First-principles data

Q: What does PBEsol give for NiTi₂ in No. 225?
A: The calculated energy band gap is 0.00 eV.

When WS2 (P63/mmc) is measured, the band gap is 1.35 eV (2H, single crystal, 300 K, indirect, optical absorption).
Q: What does HSE06@PBE give for WS₂ in No. 194?
A: The calculated energy band gap is 1.35 eV.

As measured, MoSSe (Janus 1H monolayer, P3m1) has an optical gap of 1.75 eV (monolayer, 77 K, photoluminescence).
Q: What does HSE06@PBE give for a 2D sheet of MoSSe in No. 164 (3-layer slab)?
A: The calculated energy band gap is 1.22 eV.

Task: estimate the RPBE result for a 2D sheet of MoSTe in No. 160 (layer number N = 1).
Answer: calculated energy band gap 1.20 eV

Task: estimate the WC result for the (11-20) surface of InBP2 in P3m1 (5.5 Å film).
Answer: calculated energy band gap 0.00 eV

Q: What does PBEsol give for Ba2PdO3 in Immm?
A: The calculated energy band gap is 0.00 eV.

When CdSe (F-43m) is measured, the band gap is 1.7 eV (sphalerite, 300 K, direct).
Q: What does WC give for zinc-blende CdSe in F-43m?
A: The calculated energy band gap is 0.34 eV.

Task: estimate the PBEsol result for the (11-20) surface of InGaPSb in P3m1 (6.3 Å film).
Answer: calculated energy band gap 0.64 eV